DFT results

Ba3ZnTa2O9 (P-3m1) / HSE06 / cell volume per atom: 13.7 Å3/atom
Sc2Zr2O7 (Fd-3m) / r2SCAN / cell volume per atom: 12.1 Å3/atom
monoclinic LiVO3 / r2SCAN+U / cell volume per atom: 11.6 Å3/atom
SrBi2O4 (C2/m) / r2SCAN+rVV10 / cell volume per atom: 17.8 Å3/atom
Ag4Zn3 (I4/mmm) / r2SCAN / cell volume per atom: 15.8 Å3/atom
Lu4Zr3O12 (P-1) / r2SCAN / cell volume per atom: 12.7 Å3/atom
Sc2GeN (P63/mmc) / r2SCAN / cell volume per atom: 15.3 Å3/atom
CdIn4Sb4S (R3m) / r2SCAN / cell volume per atom: 33.4 Å3/atom
Pb2CrO5 (C2/m) / r2SCAN / cell volume per atom: 16.3 Å3/atom; vs experiment: volume 16.27 Å³/atom (293 K, diffraction)
Ba3Ti2O7 (Fmm2) / r2SCAN / cell volume per atom: 14.4 Å3/atom
Ni3RuSi2 (Pmc21) / r2SCAN / cell volume per atom: 11.4 Å3/atom
LaTeCl (P4/nmm) / HSE06+D3 / cell volume per atom: 27.1 Å3/atom
Cu4Al7 (I4/mmm) / r2SCAN / cell volume per atom: 14.0 Å3/atom
Cr2O3(PO4) (P21) / r2SCAN+U / cell volume per atom: 13.6 Å3/atom
Tl3TaO4 (Imm2) / r2SCAN / cell volume per atom: 21.5 Å3/atom
Y2IrGe (P21/m) / r2SCAN / cell volume per atom: 22.4 Å3/atom